Calculated properties

## ordered Ta₀.₅Nb₀.₅ (Cmmm), (100) slab, 9.8-Å-thick slab
WC results
density of states within about 0.2 eV of the Fermi level: 0.900 states/eV per atom

## CGeSiSn (R3m), (112̄0) slab, 5.6-Å-thick slab
BLYP results
density of states within about 0.2 eV of the Fermi level: 0.435 states/eV per atom

## C₂NbSc (R3̄m), (112̄0) slab, 6.4-Å-thick slab
PBEsol results
remark: doubtful
density of states within about 0.2 eV of the Fermi level: 0.192 states/eV per atom

## Ni2GeSi (Pmn21), (100) surface, 5.0 Å film
PBE results
density of states within about 0.2 eV of the Fermi level: 0.450 states/eV per atom

## AlAsGeSe (P4/mmm)
rVV10 results
density of states within about 0.2 eV of the Fermi level: 0.245 states/eV per atom

## Mo (Im-3m), (001) surface, 4.7 Å film
PBEsol results
density of states within about 0.2 eV of the Fermi level: 2.182 states/eV per atom

## TiSi, (010) film, about 12 Å thick, with Ta for the outermost Ti
PW91 results
density of states within about 0.2 eV of the Fermi level: 0.658 states/eV per atom

## ZrSi2-type HfSi₂, (001) slab, 9.1-Å-thick slab
WC results
remark: doubtful
density of states within about 0.2 eV of the Fermi level: 0.291 states/eV per atom

## CeCoFeGe₂ (I4̄m2), (100) slab, 6.0-Å-thick slab
PBEsol results
remark: doubtful
density of states within about 0.2 eV of the Fermi level: 1.484 states/eV per atom

## GaSbSe₂Te (C2/m), isolated sheet, layer count 1
LDA results
density of states within about 0.2 eV of the Fermi level: 0.330 states/eV per atom

## SiTa (P6₃/mmc), (0001) slab, 19.7-Å-thick slab
PBE results
remark: doubtful
density of states within about 0.2 eV of the Fermi level: 0.564 states/eV per atom

## GeMoSi₅W₂ (Cm), (010) slab, 6.8-Å-thick slab
PBEsol results
density of states within about 0.2 eV of the Fermi level: 0.729 states/eV per atom

## Al₂CuIr (P6₃mc)
PBE results
density of states within about 0.2 eV of the Fermi level: 0.405 states/eV per atom

## GdN (Fm3̄m)
PBEsol results
density of states within about 0.2 eV of the Fermi level: 0.069 states/eV per atom
spin polarisation near the Fermi level: 61.25 %
largest spin moment on one atom: 6.909 μB
measured: GdN (Fm-3m): ordered moment = 7 μB (film, 79.4 nm, for Gd, SQUID saturation magnetisation)

## Ir₂Ni, (0001)-cut slab, ~13 Å slab cut parallel to {111} of the cubic parent structure, with Ru occupying the outermost Ir sites
PBE results
remark: doubtful
density of states within about 0.2 eV of the Fermi level: 1.560 states/eV per atom
largest spin moment on one atom: 0.185 μB

## CrHTi (Amm2), (010) slab, 6.4-Å-thick slab
PW91 results
remark: doubtful
density of states within about 0.2 eV of the Fermi level: 0.984 states/eV per atom

## ordered W₀.₅Mo₁.₅N (Imm2), (010) slab, 4.2-Å-thick slab
PBE results
density of states within about 0.2 eV of the Fermi level: 0.845 states/eV per atom

## NiPt, (110) film, about 8 Å thick ({100} on the underlying cubic axes), with Al for the outermost Pt
PBE results
density of states within about 0.2 eV of the Fermi level: 0.854 states/eV per atom

## ordered Hf₀.₅Ti₁.₅N (Amm2)
r2SCAN results
density of states within about 0.2 eV of the Fermi level: 0.447 states/eV per atom

## FeB-type NiY (Pnma)
PBE results
density of states within about 0.2 eV of the Fermi level: 0.740 states/eV per atom

## AgAl₃La (I4mm)
LDA results
density of states within about 0.2 eV of the Fermi level: 0.282 states/eV per atom

## PtRh (R3̄m)
PBEsol results
density of states within about 0.2 eV of the Fermi level: 1.666 states/eV per atom
mean Fermi velocity: 4.269 10⁵ m/s

## bunsenite (NiO), (110) slab, 4.5-Å-thick slab
PBE results
remark: not the ground state; doubtful
density of states within about 0.2 eV of the Fermi level: 0.645 states/eV per atom
spin polarisation near the Fermi level: -0.17 %
largest spin moment on one atom: 0.203 μB

## AlMn₂Sb (P2₁), (100) slab, 14.8-Å-thick slab
r2SCAN results
density of states within about 0.2 eV of the Fermi level: 0.564 states/eV per atom
spin polarisation near the Fermi level: -31.71 %
largest spin moment on one atom: 3.689 μB